First-principles data

PET-OMat-S (machine-learned potential) run on Y₃FeInS₇ in P6₃, hexagonal finished: V/N = 21.0 Å³/atom
r²SCAN run on MnRu₂Ga in R3̄m, rhombohedral, +0.75% biaxial strain in the (10-10) plane finished: V/N = 13.4 Å³/atom
LAK run on FeRu₂Ga in Fm3̄m, cubic, at 6 GPa finished: density of states within about 0.2 eV of the Fermi energy = 0.870 states/eV per atom, mean magnitude of the group velocity on the Fermi surface = 3.861 10⁵ m/s, spin polarization near the Fermi level = 30.29 %, maximum atom-resolved spin moment = 3.209 μ_B
PET-MAD-S 1.6 (machine-learned potential) run on InSb (indium antimonide) in Pmna, orthorhombic, +1.5% uniaxial strain along [001] finished: V/N = 28.0 Å³/atom [measured: unstrained InSb (F-43m): volume = 34.12 Å³/atom (diffraction)]
r²SCAN run on MoNi2Cu in I4/mmm, on the lattice of MoPd2Cu finished: density of states within about 0.2 eV of the Fermi energy = 0.878 states/eV per atom, mean magnitude of the group velocity on the Fermi surface = 2.137 10⁵ m/s, spin polarization near the Fermi level = 43.50 %, maximum atom-resolved spin moment = 0.628 μ_B
r²SCAN run on ZrPdSi in Pnma, orthorhombic, at 6 GPa finished: V/N = 15.9 Å³/atom
HISS run on NbCo₂ in P6₃/mmc, hexagonal, -0.8% biaxial strain in the (0001) plane (remark: doubtful: the run may have ended in a false, metastable or unconverged electronic or spin state) finished: net magnetic moment μ = 1.35 μB/atom
HSE run on Cd3Mg3Se2Te4 in Cm finished: mean distance d_avg of the 4 nearest atoms from the Mg site = 2.751 angstrom